molybdenum rhenium sulfide (Mo3ReS8) [Imm2]; DFT (PBEsol) (remark: doubtful: it includes the strain energy of another functional's geometry); E$_{f}$: -0.92 eV atom⁻¹
zirconium monosilicide (ZrSi) [Fm$\bar{3}$m]; DFT-LDA; density of electronic states g(E) within roughly 0.2 eV on either side of the Fermi level: 0.244 states/eV per atom; average band velocity magnitude at E$_{F}$: 4.581 10⁵ m/s; G$_{H}$: 51.06 GPa; E$_{Hill}$: 135.1 GPa; elastic constant C$_{11}$: 306.8 GPa; elastic constant C$_{12}$: 37.06 GPa
CuAu-I ordered Ga$_{0.5}$In$_{0.5}$As [P$\bar{4}$m2], (001) in-plane biaxial strain of +0.5%; DFT (PBEsol); softest optical mode frequency at q = 0 (negative if unstable): 56.52 cm-1
PtNi3 [C2/m], +1% uniaxial strain along [001], other dimensions held; DFT (PBE); mean nearest-neighbour distance: 2.543 Å; minimum distance from Ni to its nearest neighbors: 2.534 Å; maximum distance from Ni to its first-shell neighbors: 2.633 Å
delta-titanium(II) hydride [Fm$\bar{3}$m], under 3 GPa pressure; DFT (PBE); cell parameter a: 4.392 Å; mass per unit volume: 3.910 g cm⁻³; mean nearest-neighbour distance: 1.902 Å; minimum distance from Ti to its nearest neighbors: 1.902 Å; maximum distance from Ti to its first-shell neighbors: 1.902 Å; volume change: -2.030 %; vs lab value: TiH2 (Fm-3m) at ambient pressure: a = 4.432 Å (diffraction); TiH2 (fcc, Fm-3m) at ambient pressure: density 3.75 g/cm³
rutile GeO2 [P42/mnm]; rigid-ion Morse (force field); atomic volume: 9.4 Å³ per atom; vs lab value: volume 9.23 Å³/atom (diffraction)
LiLaP$_{2}$O$_{7}$ [I$\bar{4}$m2]; DFT-LDA; mass per unit volume: 4.726 g cm⁻³; mean nearest-neighbour distance: 1.783 Å; cell parameter a: 3.330 Å; lattice parameter c: 20.27 Å; average of the 6 shortest interatomic distances from the P site: 1.832 Å
SnZnO$_{2}$ [P2$_{1}$/m]; r2SCAN+D3(BJ); hole effective mass (harmonic mean over directions): 1.316 mₑ
HfTi$_{2}$VSi$_{4}$ [Pmm2], under 2 GPa pressure; DFT (PBEsol); calculated band gap E$_{g}$: 0.00 eV
tungsten hemiboride (W$_{2}$B) [I4/mcm], (001) in-plane biaxial strain of -1%; PET-OMat-S (machine-learned potential); total energy per atom referenced to zero strain: 3.841 meV atom⁻¹; mean in-plane normal stress in the tension-positive convention: -5.082 GPa
GaVS$_{4}$ [Cmmm], under 12 GPa pressure; r2SCAN meta-GGA; density of electronic states g(E) within roughly 0.2 eV on either side of the Fermi level: 0.313 states/eV per atom
CuTe$_{2}$Cl, sheet; WC; calculated band gap E$_{g}$: 0.89 eV